Simulation summary

Zr5Pb3 (P63/mcm) | PBE+D3 | lattice parameter a 8.559 Å | c 5.794 Å [lab value: a = 8.53 Å (Mn5Si3 type)]
titanium tin carbide MAX phase (P6_3/mmc) | r2SCAN0 | lattice parameter a 3.133 Å | c 13.730 Å [lab value: a = 3.163, c = 13.679 Å (211 MAX phase)]
chalcopyrite CdSnAs2 (I-42d) | vdW-DF-cx | elastic tensor component C33 71.3 GPa | elastic tensor component C44 31.5 GPa | elastic tensor component C66 31.4 GPa
ErPt2 (Fd-3m) | r2SCAN+D4 | lattice parameter a 7.580 Å [lab value: a = 7.575 Å (diffraction)]
ceria (CeO2) (Fm-3m) | HSEsol (remark: of the electrons alone, at long wavelengths) | refraction index 2.39 | linear birefringence 0.000 [lab value: refractive index 2.404 (at 800 nm)]
Ba(IO3)2·H2O (C2/c) | vdW-DF2 | V/N 16.1 Å³ per atom [lab value: volume 14.91 Å³/atom (diffraction)]
monteponite (cadmium oxide) | revPBE+D3 | sound velocity, longitudinal 4.93 km/s | vT 2.44 km/s | Debye temp. 345 K [lab value: Debye temperature 415 K (cubic)]
wittichenite (BiCu3S3) | revPBE (remark: the highest polar mode's) | zone-centre transverse optical phonon frequency 314 cm⁻¹